Simulation summary

Compound & Symmetry & Case & experimental value & Method & Remark & Result \\
\hline
orthorhombic NbRuO$_4$ & Cmmm & - & - & PBEsol & - & density of states within about 0.4 eV of the Fermi level 0.651 states/eV per atom; spin polarisation near the Fermi level -7.77 %; largest spin moment on one atom 0.132 μB \\
CdZnSe2 & Pmc21 & neutral Cd vacancy, 32-atom cell & - & revPBE & doubtful: the moment doesn't fit the electron count, so bands are partly filled on this k-mesh & net spin moment of the cell 1.246 μB; largest spin moment on one atom 0.110 μB \\
C54 TiSi$_2$ & Fddd & - & formation enthalpy -42.9 kcal/mol (298 K) & PBEsol & - & formation energy -0.67 eV per atom \\
SnGe3 & Fmm2 & Ga substituting for Sn, 1 in 8 & - & AM05 & doubtful: it includes the strain energy of another functional's geometry & substitution energy 0.02 eV \\
monoclinic Co$_8$Nb$_3$ & C2/m & - & - & PBEsol & doubtful: it includes the strain energy of another functional's geometry & formation energy -0.10 eV per atom \\
fcc Sc & - & substitutional tantalum dopant, 1 in 27 & - & r2SCAN & - & lattice constant a 4.620 Å; mean distance from the doped site to its 12 nearest neighbours 3.158 Å; change in volume per atom -1.779 % \\
trigonal Al$_2$Ga$_2$Sb$_3$As & P3m1 & - & - & PBE & doubtful: the gap is so narrow that the bands may be inverted & electron effective mass 0.14 electron masses \\
trigonal SnSi$_2$Ge$_3$ & P3m1 & - & - & PBEsol & without LO-TO splitting & highest zone-center phonon 389 cm⁻¹ \\
NaPF6 & Fm-3m & (001) surface, 7.8 Å film & - & PBE+D3(BJ) & doubtful: it includes the strain energy of another functional's geometry & surface energy 0.15 J/m² \\
MoCoNiCu & I-4m2 & (100) surface, 7.2 Å film & - & EAM (force field) & - & surface energy 1.79 J/m² \\
tetragonal In$_2$SbBi & P4mm & 2D slab, 4 layers & - & PBE+D3(BJ) & doubtful & work function 4.17 eV \\
B20 NiSi & P213 & (001) surface, 8.9 Å film & NiSi (Pnma): work function 4.7 eV & PBE & - & work function 4.77 eV \\
rhombohedral Ga$_4$PAs$_3$(11$\bar{2}$0) & R3m & 10.1 Å film & Ga4PAs3 (alloy, F-43m): band gap 1.72 eV (film, photoluminescence) & PBEsol & - & calculated smallest direct gap 1.005 eV \\
Nb$_2$SC MAX phase(11$\bar{2}$0) & P6$_3$/mmc & 4.9 Å film & - & PBEsol & - & mean distance to the nearest neighbour 2.221 Å; distance between the film's outermost nuclei 3.801 Å; shortest distance between two atoms 2.111 Å \\
orthorhombic WTaN$_2$(100) & Imm2 & 4.4 Å film & - & PBEsol & - & work function 4.29 eV \\
tetragonal PtRuNb$_2$(110) & P4/mmm & 4.0 Å film & - & LDA & doubtful: it includes the strain energy of another functional's geometry & surface energy 2.85 J/m² \\
trigonal Hg$_2$MgS$_2$Se(11$\bar{2}$0) & P3m1 & 4.2 Å film & - & PET-OMAD-S (machine-learned potential) & - & surface energy 0.21 J/m² \\
orthorhombic MoWSe$_4$ & Pmmn & 2D slab, 2 layers & - & PBE+D3(BJ) & - & cleavage energy 0.59 J/m² \\
beta-tin Si & I41/amd & neutral Si vacancy, 32-atom cell, from the pure elements & Si (Fd-3m): vacancy formation energy 3.6 eV (EPR) & PBE & doubtful: it includes the strain energy of another functional's geometry & formation energy 0.92 eV \\
hexagonal SnNaP(11$\bar{2}$0) & P6$_3$mc & 9.8 Å film & - & r2SCAN & - & surface energy 0.71 J/m² \\
cubic AcH$_2$ & Fm$\bar{3}$m & - & a = 5.67 Å (CaF2 type, hydrogen content uncertain, AcH2+x, X-ray diffraction) & r2SCAN & - & lattice constant a 5.919 Å \\
Co4Ag3Pd & R-3m & - & - & MACE-MPA-0 (machine-learned potential) & - & formation energy 0.37 eV per atom \\
In3PAsSb & Cm & (010) surface, 4.4 Å film & - & SCAN & - & ionization energy 5.23 eV \\
cubic MoOSe(001) & P2$_1$3 & 11.1 Å film & - & PET-OMAD-S (machine-learned potential) & doubtful: the cells may differ in a second way, such as a distortion that only some of them made, so their differences needn't come from the stated change & surface energy 0.03 J/m² \\
WP & I41md & - & WP (Pnma): volume 14.39 Å³/atom (diffraction) & PET-OMat-S (machine-learned potential) & - & volume 14.7 Å³ per atom \\
hexagonal Ge$_3$C & P6$_3$mc & neutral copper interstitial defect, 32-atom cell, Ge-rich & - & PBEsol & - & formation energy 1.79 eV \\
tetragonal PbCsBr$_2$Cl & P4/mmm & - & - & LDA & - & electron effective mass 0.22 electron masses \\
monoclinic TiZrO$_4$(100) & C2/m & 15.4 Å film & - & PBEsol & - & electron affinity 4.19 eV \\
hexagonal Ta$_2$N & P$\bar{3}$1m & neutral nitrogen monovacancy (site 1 of 2), 27-atom cell & - & PBE & - & density of states within about 0.4 eV of the Fermi level 0.479 states/eV per atom \\
monoclinic GeSiO$_4$(001) & P2$_1$ & 14.1 Å film & - & PBEsol+D3 & doubtful: it includes the strain energy of another functional's geometry & surface energy 1.71 J/m² \\
hexagonal TaN(10$\bar{1}$1) & P$\bar{6}$2m & 9.7 Å film & bulk TaN (ε, hexagonal, P-62m): band gap 0 eV (a metal, no gap) & PBE & - & calculated band gap 0.00 eV \\
hexagonal Na$_3$P & P6$_3$/mmc & germanium on the phosphorus site, 1 in 6 & - & PBE & - & net spin moment of the cell 1 μB; largest spin moment on one atom 0.737 μB \\